Calculated properties

| Crystal | Space group | Theory | Remark | Incompressibility [GPa] | measured |
|---|---|---|---|---|---|
| Zr3S3Se2Te | R3 | rVV10 | - | 34 | - |
| Ti2Ru4IrAl3 | P4mm | PET-OMat-S (machine-learned potential) | - | 205 | - |
| YNbSi | P4/nmm | HISS | - | 113 | - |
| rhombohedral ScInAl2N4 | R3m | GGA-PBEsol | - | 223 | - |
| V2Ni3 | I4/mmm | GGA-PBEsol | - | 229 | - |
| hexagonal RbKNaAs | P6_3mc | BLYP | - | 10 | - |
| tetragonal TaTiNbAu | P4mm | PET-OMat-S (machine-learned potential) | - | 155 | - |
| Au2CrInO4 | C2/m | PET-OMat-S (machine-learned potential) | not the ground state | 131 | - |
| orthorhombic AuAlO2 | Pna2_1 | GGA-PBEsol | - | 52 | - |
| tetragonal KAlS2 | I-4m2 | PET-MAD-S 1.6 (machine-learned potential) | - | 43 | - |
| cubic BaPbW2O6 | Fm-3m | HSE | - | 218 | - |
| trigonal Ti3SeS5 | P31m | HSE06+D3(BJ) | - | 50 | - |
| triclinic MgAs4O8 | P-1 | MACE-MPA-0 (machine-learned potential) | - | 33 | - |
| TiSe2 | Fd-3m | r²SCAN | - | 47 | - |
| tetragonal TiNi4 | I4/m | GGA-PBEsol | - | 214 | - |
| hexagonal GdNiAs | P6_3/mmc | GGA-PBEsol | - | 115 | - |
| trigonal Ba2SrIn2 | P-3m1 | GGA-PBEsol | - | 18 | - |
| cubic IrPdCuGa | F-43m | HSE | - | 207 | - |
| monoclinic BaTiS3 | C2/m | GGA-PBEsol | - | 49 | BaTiS3 (P63/mmc): bulk modulus = 55.4 GPa (powder, synchrotron XRD in a diamond anvil cell) |
| monoclinic Cu2HgGeS3Se | Cm | PET-MAD-S 1.6 (machine-learned potential) | - | 66 | - |
| cubic Mg2SiSe4 | Fd-3m | optB88-vdW | - | 62 | - |
| hexagonal Zr2InZn6 | P6/mmm | PET-OMAD-S (machine-learned potential) | - | 87 | - |
| HfRuAl2 | F-43m | PET-OMAD-S (machine-learned potential) | - | 152 | - |
| tetragonal Fr2SbIBr4 | I4mm | HSE | - | 7 | - |